First-principles data

We ran G0W0 with the Bethe-Salpeter equation (from r²SCAN) on Li2Mg5In2O9 (space group Cm) (remark: estimated for the indirect exciton, with the direct one at 5.50 eV) and found that its computed G0W0+BSE optical gap is 5.26 eV.
We ran r²SCANh on CaIr2P2 (space group P3_221) and found that its computed direct band gap is 0.82 eV, its computed electronic band gap E_g with SOC included is 0.65 eV, its mass density is 9.14 g/cc and its decomposition energy (negative if stable) is -44 meV atom⁻¹.
When the (10-11) surface plane of BeCO3 (beryllium carbonate) (space group R-3) is calculated with r²SCAN+rVV10, the surface energy per unit area is 0.54 J/m^2.
When Li2ZrO3 (lithium metazirconate) (space group Fddd) is calculated with r²SCAN, the volume is 10.4 Å³/atom.
When MgV2F12 (space group P21) is calculated with r²SCAN+U+rVV10, the computed energy band gap is 3.65 eV.
When the (310) surface of Li4SrMg4 (space group I4/mmm) is calculated with r²SCAN, the surface energy per unit area is 0.52 J/m^2.
We ran r²SCAN on Na3LiMo6Se8 (space group P-1) and found that its G is 30 GPa and its modulus of elasticity is 74 GPa.
We ran r²SCAN on Ag2AuAl (space group F-43m) and found that its volume is 16.7 Å³/atom.
We ran r²SCAN on NbOsSb (space group F-43m) and found that its heat of formation is -0.39 eV atom⁻¹.
When the (110) surface of K2AuBi (space group Cmcm) is calculated with r²SCAN, the surface energy per unit area is 0.31 J/m^2.
We ran r²SCAN+rVV10 on Tl2ThBr6 (space group C2/c) and found that its total magnetic moment per atom is 0.00 μ_B/atom.
When GeNb3S6 (space group R-3c) is calculated with r²SCAN+rVV10, the total magnetic moment per atom is 0.00 μ_B/atom.
When the (100) Zn3AsTe2 surface (space group P1) is calculated with r²SCAN+rVV10, the surface energy per unit area is 0.49 J/m^2.
We ran HSE06 on HoOF (holmium oxide fluoride) (space group Pnma) (remark: 4f levels left out) and found that its computed direct band gap is 7.30 eV and its computed electronic band gap E_g with SOC included is 7.21 eV.
We ran r²SCAN on a neutral Ga vacancy in FeGaAlSe4 (space group I-4) and found that its change in net magnetic moment per vacancy is 0.03 μB.
When Nb4N5 (space group I4/m) is calculated with r²SCAN, the total magnetic moment per atom is 0.00 μ_B/atom.
We ran r²SCAN on the (116) Mn5Ga2Si surface (space group I4/mmm) and found that its electron work function is 4.43 eV.
When NaCa4SiS4 (space group Pban) is calculated with r²SCAN, the heat of formation is -1.96 eV atom⁻¹.
We ran r²SCAN on RaRh2P4 (space group I4/mmm) and found that its bulk modulus is 115 GPa.
We ran r²SCAN on AgTaO3 (silver tantalate) (space group C2/m) and found that its volume is 14.3 Å³/atom. In experiments on AgTaO3 (R3c), the volume is 12.10 Å³/atom (diffraction).
When Na13Nb4O17 (space group P-1) is calculated with r²SCAN, the G is 49 GPa and the modulus of elasticity is 121 GPa.
We ran r²SCAN on Ce6NbO12 (space group R-3) and found that its G is 62 GPa and its modulus of elasticity is 164 GPa.
When Pd18P23S13 (space group P1) is calculated with r²SCAN, the bulk modulus is 65 GPa.
When the (150) In3Al7Sb10 surface (space group C222) is calculated with r²SCAN+rVV10, the surface energy per unit area is 0.69 J/m^2.